Task: estimate the PBE result for Hf₇Os₄Ir₅Sn₄ (space group #160).
Answer: volume 18.6 Å³/atom

Q: What does r2SCAN+U give for Sr₄Fe₂O₇ (space group #12)?
A: The volume is 14.3 Å³/atom.

Task: estimate the PBE result for MgCl₂ (space group #58) (spin-paired calculation).
Answer: volume 22.5 Å³/atom
Measurements on MgCl2 (P-3m1) find a volume of 22.68 Å³/atom (diffraction).

Q: What does r2SCAN+U give for LiNi₄O₄F (space group #12)?
A: The volume is 9.1 Å³/atom.